Simulation summary

crystal, symmetry, system, measured, theory, volume per atom [Å^3/atom]
NbO₆SnTa, Cm, -, -, DFT-r2SCAN, 14.9
hexagonal zinc sulfide, -, -1% (10-10) biaxial strain, unstrained ZnS (P63mc): volume 19.81 Å³/atom (diffraction), DFT-PBEsol, 19.0
SrLu2Se4, Fd-3m, -, -, DFT-PBEsol, 30.1
Ge₂N₂O, Cc, -, Ge2N2O (Cmc21): volume 13.68 Å³/atom (diffraction), r²SCAN+D3(BJ)-ATM, 13.1